First-principles data

Within DFT-PBEsol, fcc copper (at 8 GPa) is found to have a volume of 10.8 Å³/atom. In the lab, Cu (Fm-3m) at ambient pressure shows a volume of 11.60 Å³/atom (diffraction).
Within DFT-PBEsol, cubic ZrPtGe (space group No. 216) (at 3 GPa) (remark: without LO-TO splitting) is found to have a highest zone-center phonon of 220 cm-1.
tetragonal TaMo2 (space group No. 139) was studied in DFT-PBEsol, where its density equals 12.88 g/cm³, its mean distance to the nearest neighbour equals 2.730 Å, its lattice constant a equals 3.170 Å, its lattice constant c equals 9.569 Å and its mean distance from the Mo site to its 8 nearest neighbours equals 2.741 Å.
Within PET-OMAD-S (machine-learned potential), trigonal Hf2ZrC3 (space group No. 164) is found to have a volume of 12.4 Å³/atom.
3R-calcium disilicide (space group No. 166) was studied in DFT-r2SCAN (remark: doubtful), where its resistivity at 300 K equals 42.8 μΩ cm. Experiment gives it a resistivity of 33.2 μΩ cm (3-layer polytype, polycrystal, 273 K).
Within DFT-PBEsol, tetragonal ordered Ge0.75Si0.25 (space group No. 115) (+1.5% uniaxial strain along [001]) is found to have an elastic constant C44 of 63.24 GPa, an energy relative to the unstrained cell of 1.540 meV/atom, a uniaxial stress, positive in tension of 1.525 GPa, a Poisson's ratio (Hill average) of 0.206, a longitudinal speed of sound in a polycrystal of 5.566 km/s and a transverse speed of sound in a polycrystal of 3.386 km/s.
Within GW (G0W0@PBEsol), zincblende aluminum monophosphide (at 0.5 GPa) is found to have a calculated band gap of 2.27 eV. When AlP (zincblende, F-43m) at ambient pressure is measured, the band gap is 2.45 eV (298 K, indirect).
Within DFT-r2SCAN, 3C-carborundum (space group No. 216) (-1.6% uniaxial strain along [110]) is found to have a volume of 10.3 Å³/atom. In the lab, unstrained SiC (F-43m) shows a volume of 10.35 Å³/atom (diffraction).